Simulation summary

formula & space group & system & functional & remark & result & measured \\
\hline
La$_{5}$Sn$_{3}$Se & P6$_{3}$/mcm, hexagonal & - & r²SCAN+rVV10 & - & mass density 6.57 g/cc; energy above the convex hull of competing phases -15 meV per atom; E$_{coh}$ per atom 5.06 eV atom⁻¹; Fermi-level density of states 0.47 per eV per atom & - \\
B6O3N4 & P-62m & - & r2SCAN meta-GGA & - & ε$_{elec}$ from r2SCAN 2.93 & - \\
TaW3 & Cmcm & - & r2SCAN meta-GGA & - & E$_{f}$ -0.08 eV atom⁻¹ & - \\
Y2MgRh2 & P4/mbm & - & DFT (PBEsol) & - & bulk modulus B$_{0}$ 95 GPa & - \\
ZrSn$_{2}$O$_{4}$ & P2$_{1}$/c, monoclinic & - & the study of doping limits (r²SCAN+rVV10, against HSE06's band edges) & - & p-type Fermi-level pinning energy above the valence-band maximum 0.38 eV; n-type Fermi-level pinning position below the conduction band edge -0.02 eV & - \\
PdPtSi$_{2}$ & P2$_{1}$/m, monoclinic & (011) slab, sites: 2 & RPA, on RPBE's structures & - & H adsorption energy (RPA) -0.69 eV; ΔE$_{ads}$ of CO at the RPA level -0.11 eV; RPA relative adsorption energy E$_{ad}$(H) − E$_{ad}$(CO) -0.58 eV & - \\
Ti2MoSi2 & P4/mbm & - & r2SCAN meta-GGA & - & average vacancy-set energy 2.58 eV & - \\
LiCa6LaTi8O24 & Pm & interstitial H & r²SCAN, against HSE06's band edges & - & formation energy of H_i⁺ at the VBM relative to H$_{2}$ gas -2.28 eV & - \\
NiSi$_{2}$ & Fm$\bar{3}$m, cubic & (110) slab, non-spin-polarized & r2SCAN meta-GGA & - & electron work function 4.61 eV & NiSi2 (Fm-3m): work function = 5.03 eV \\
Ba$_{2}$PtH$_{4}$ & I4/mmm, tetragonal & - & r²SCAN+rVV10 & - & E$_{f}$ -0.70 eV atom⁻¹ & - \\
TlScW$_{2}$O$_{8}$ & C2/c, monoclinic & - & HSE06 hybrid DFT & - & computed direct gap E$_{g}$^dir 3.54 eV; computed E$_{gap}$ with SO coupling 3.41 eV & - \\
RbHf5N6 & P63/mmc & - & r2SCAN meta-GGA & - & mass density 11.33 g/cc; energy above the convex hull of competing phases 29 meV per atom; E$_{coh}$ per atom 6.82 eV atom⁻¹; Fermi-level density of states 0.16 per eV per atom & - \\
SrGeO$_{2}$ & P2$_{1}$/m, monoclinic & - & DFT (PBEsol) & - & modulus of rigidity (G) 35 GPa; elastic modulus (E) 91 GPa & - \\
LiBeP & P4/nmm, tetragonal & - & r²SCAN+rVV10 & - & net magnetic moment μ 0.00 μB/atom & - \\
LuAgOTe & P4/nmm, tetragonal & - & r2SCAN meta-GGA & - & computed bandgap 1.47 eV & - \\
MnP-type NiSi & Pnma, orthorhombic & (011) slab & r2SCAN meta-GGA & on (011), S next to Si, H to Ni and Si & r2SCAN energy of H$_{2}$S fragments coadsorbed on neighboring sites -1.22 eV & - \\
LaAlSi$_{2}$ & P$\bar{3}$m1, trigonal & - & r2SCAN meta-GGA & - & V/N 21.7 Å^3/atom & volume = 21.80 Å³/atom (diffraction) \\
CaGeAs & Cmcm, orthorhombic & - & HSE06 hybrid DFT & - & computed bandgap 0.00 eV & - \\
Ba2Sr2Ni8V8O31F & P1 & - & r²SCAN+U & - & mass density 4.86 g/cc; energy above the convex hull of competing phases 29 meV per atom & - \\
Ba2CaSi2O5Br4 & P4212 & - & HSE06 hybrid DFT & - & computed bandgap 5.40 eV & - \\
Y$_{5}$Ge$_{2}$Sb$_{2}$ & Cmce, orthorhombic & - & r²SCAN+rVV10 & - & V/N 26.3 Å^3/atom & - \\
BaY3Si4 & Pmmn & - & r2SCAN meta-GGA & - & net magnetic moment μ 0.00 μB/atom & - \\
CaRe2O8 & P-3m1 & (0001) surface & r²SCAN+rVV10 & - & surface energy per unit area 0.22 J m⁻² & - \\
In2Si2O7 & P21/c & - & derived from a search for surface states (r²SCAN) & - & semilocal E$_{g}$(surface)/E$_{g}$(bulk) 83 % & - \\